First-principles data

r²SCAN predicts that RaIn4Te7 [Pc] (temperature: 300) has a lattice thermal conductivity along c at 300 K by the Boltzmann equation in r2SCAN of 0.21 W/(m K). r²SCAN predicts that HfB2O5 [P21/c] (temperature: 300) has a lattice thermal conductivity along c at 300 K by the Boltzmann equation in r2SCAN of 13.70 W/(m K). Measurements on PbSnS2 (alloy, Pnma) find a thermal conductivity of 0.4 W/(m K) (95% dense, 295 K, laser flash). r2SCAN+rVV10 predicts that PbSnS2 [P21/m] (temperature: 300) has a lattice thermal conductivity along c at 300 K by the Boltzmann equation in r2SCAN of 1.75 W/(m K). In the lab, MgAgSb (I-4c2) shows a thermal conductivity of 0.85 W/(m K) (300 K, less the electrons' part, fit to measured lattice thermal conductivity). r2SCAN+rVV10 predicts that alpha-MgAgSb (temperature: 300) has a lattice thermal conductivity along c at 300 K by the Boltzmann equation in r2SCAN of 0.54 W/(m K). r2SCAN+rVV10 gives Rb3Cd7TlIn3Sb13 [Cm] (temperature: 300) a lattice thermal conductivity along c at 300 K by the Boltzmann equation in r2SCAN of 0.34 W/(m K). r2SCAN+rVV10 gives In2AsP [P-4m2] (temperature: 300) a lattice thermal conductivity along c at 300 K by the Boltzmann equation in r2SCAN of 36.08 W/(m K). In experiments on TlSbTe2 (α-NaFeO2 type, R-3m), the thermal conductivity is 0.6 W/(m K) (lattice part). r2SCAN+rVV10 gives TlSbTe2 [P21/c] (temperature: 300) a lattice thermal conductivity along c at 300 K by the Boltzmann equation in r2SCAN of 0.42 W/(m K). r²SCAN gives CaDy2Ta2WN6 [Cmcm] (temperature: 300) a lattice thermal conductivity along c at 300 K by the Boltzmann equation in r2SCAN of 22.67 W/(m K). r²SCAN predicts that PbThTeO6 [P212121] (temperature: 300) has a lattice thermal conductivity along c at 300 K by the Boltzmann equation in r2SCAN of 1.77 W/(m K). r2SCAN+rVV10 gives Os3Ge4As3 [Im-3m] (temperature: 300) a lattice thermal conductivity along c at 300 K by the Boltzmann equation in r2SCAN of 13.43 W/(m K). r²SCAN gives GaAlSnO5 [Cm] (temperature: 300, grain: 20) a lattice thermal conductivity along c at 300 K by the Boltzmann equation in r2SCAN of 13.61 W/(m K). r²SCAN gives NaGaO2 [Pna21] (temperature: 300) a lattice thermal conductivity along c at 300 K by the Boltzmann equation in r2SCAN of 9.51 W/(m K). r²SCAN predicts that MgAl2GeN4 [Pmn21] (temperature: 300) has a lattice thermal conductivity along c at 300 K by the Boltzmann equation in r2SCAN of 93.88 W/(m K). r²SCAN gives Na6Cd9TiSn2O18 [C2] (temperature: 300) a lattice thermal conductivity along c at 300 K by the Boltzmann equation in r2SCAN of 1.35 W/(m K). r²SCAN predicts that RbNaMgCl4 [Pnma] (temperature: 300) has a lattice thermal conductivity along c at 300 K by the Boltzmann equation in r2SCAN of 0.70 W/(m K). r²SCAN predicts that calcite LuBO3 [R-3c] (temperature: 300) has a lattice thermal conductivity along c at 300 K by the Boltzmann equation in r2SCAN of 9.42 W/(m K).